Computed values

fluorite-type Ga2Pt
functional: DFT (PBEsol)
net magnetization: 0.00 Bohr magnetons per atom

half-Heusler LiMgP (F-43m)
functional: r2SCAN meta-GGA
ρ: 1.92 g/cc

Mg4P2Te (I-4m2, #119)
functional: a calculation of effective masses (r2SCAN on HSE06's structure, without spin-orbit coupling)
average effective mass of holes with the r²SCAN functional: 0.86 m0
electron effective mass for density of states calculations: 0.56 m0
smallest principal value of the conduction-band effective mass tensor: 0.32 m0
electron effective mass in the heaviest direction: 0.56 m0
energy separation to the next conduction band at the CBM: 0.26 eV
hole DOS mass: 3.11 m0

FeAgS2 (I-42d, #122)
functional: r2SCAN+rVV10
volume: 20.4 Å³/atom
experiment: volume = 20.04 Å³/atom (diffraction)

GeTe (Pnma, #62)
functional: r2SCAN+D4
conduction-band effective mass: 0.25 m0

α-MoSi2
functional: DFT (PBEsol)
resistivity of a square wire of width 8 nm at room temperature: 23.3 μΩ-cm

ZrCu2Br6 (P-3, #147)
functional: r2SCAN+rVV10
volume: 26.8 Å³/atom

BeMgCaN2 (C2/m, #12)
functional: r2SCAN meta-GGA
calculated Kane energy EP of the lowest direct interband transition: 0.00 eV